Calculated properties

VTaC2 in P4/mmm was studied in BEEF-vdW, where its volume equals 10 Å3/atom. As measured, unstrained SiC (F-43m) has a volume of 10.35 Å³/atom (diffraction). Within r2SCAN, 3C-silicon carbide (ε_biax = +1.5% in the (111) plane) is found to have a volume of 11 Å3/atom. Measurements on AlRu2Nb (Fm-3m) find a volume of 14.43 Å³/atom (diffraction). Within vdW-DF-cx, L21 AlRu2Nb is found to have a volume of 15 Å3/atom. TiNi2P2 in I4/mmm was studied in optPBE-vdW, where its volume equals 13 Å3/atom. Al3Cu3Se4S2 in Cm was studied in HSE06, where its volume equals 21 Å3/atom. Within PET-OMat-S+D3(BJ) (machine-learned potential), stannite CdCu2GeTe4 (uniaxial strain ∥ [001]: +0.8%) is found to have a volume of 28 Å3/atom. Zn4MgSeTe4 in Imm2 was studied in LDA, where its volume equals 27 Å3/atom. Within PET-OMat-S+D3(BJ) (machine-learned potential), IO2F in Cc is found to have a volume of 16 Å3/atom. In2Al2As3Sb in R3m (+3% uniaxial strain along [1-100]) was studied in SG4, where its volume equals 27 Å3/atom. Within MEAM (force field), Ni2V3 in I4/mmm (uniaxial strain ∥ [001]: +1%) is found to have a volume of 13 Å3/atom. Mg3Pd6Ag2Au in C2/m was studied in SG4, where its volume equals 15 Å3/atom. Within r²SCAN+rVV10, SnPtCa in P4/nmm is found to have a volume of 24 Å3/atom. Ni5Nb in F-43m was studied in PET-OMat-S (machine-learned potential), where its volume equals 12 Å3/atom. Pd2Nb in Immm (6 GPa) was studied in LDA, where its volume equals 15 Å3/atom. Within LDA, ordered Mg0.5Hg0.5Se in I-42d (uniaxial strain ∥ [001]: -2%) is found to have a volume of 27 Å3/atom. BaCa3Zn4Ge4 in C2/m (-2.4% uniaxial strain along [001]) was studied in PET-OMAD-S (machine-learned potential), where its volume equals 22 Å3/atom. Within PET-OMat-S (machine-learned potential), K2NaLiS2 in P-4m2 is found to have a volume of 24 Å3/atom. Within LDA, LaScTe in P4/nmm is found to have a volume of 26 Å3/atom. Within r²SCAN-L, Au3Sr2Ge in R-3m (ε_biax = +0.75% in the (0001) plane) is found to have a volume of 23 Å3/atom. GaZnY2 in Immm was studied in SevenNet-l3i5 (machine-learned potential), where its volume equals 23 Å3/atom. Within LDA, CuIr2Ag in P4/mmm is found to have a volume of 14 Å3/atom. Within rVV10, In2ZrF6 in P-3m1 is found to have a volume of 18 Å3/atom. Within r2SCAN, ZnBeGe2As4 in I-4 is found to have a volume of 21 Å3/atom. Within PBEsol, Sr3NF3 in P21/m is found to have a volume of 18 Å3/atom. InNiY2 in P4/mmm was studied in PBEsol, where its volume equals 22 Å3/atom. Within N12, InRh2Fe in P4/mmm (uniaxial strain ∥ [100]: -3%) is found to have a volume of 15 Å3/atom. La2SrSe4 in Fd-3m was studied in PET-MAD-S 1.6 (machine-learned potential), where its volume equals 36 Å3/atom. Within r²SCAN+SOC, PdAgSn4 in P4/mmm is found to have a volume of 24 Å3/atom. MgAl2TiO6 in R3 (-3.6% uniaxial strain along [0001]) was studied in MACE-MPA-0 (machine-learned potential), where its volume equals 9 Å3/atom. Ga2Bi5ScO2 in I4/mmm was studied in r2SCAN, where its volume equals 24 Å3/atom. InFeAg2O4 in C2/m was studied in r2SCAN, where its volume equals 14 Å3/atom. GePb5C2 in R3m was studied in PET-MAD-S 1.6 (machine-learned potential), where its volume equals 26 Å3/atom.